How well do first-principles methods describe CrBr2 (C2/m)?

Curie-Weiss temperature: calculated: r2SCAN+U+rVV10 -59 K | measured: -173 K (with the field in the plane of the layers, from the magnetic susceptibility, on a single crystal)
Formation energy: calculated: r2SCAN+U+rVV10 -0.965 eV/atom; r2SCAN+rVV10 -0.987 eV/atom; DFT (r2SCAN) -1.014 eV/atom | measured: -302.1 kJ/mol, or -1.044 eV/atom (formation enthalpy, monoclinic, 298 K); -72.2 kcal/mol, or -1.04 eV/atom (formation enthalpy, monoclinic, 298 K)
Cohesive energy: calculated: r2SCAN+rVV10 3.22 eV/atom; DFT (r2SCAN) 3.06 eV/atom | measured: 3.18 eV per atom (heats of formation)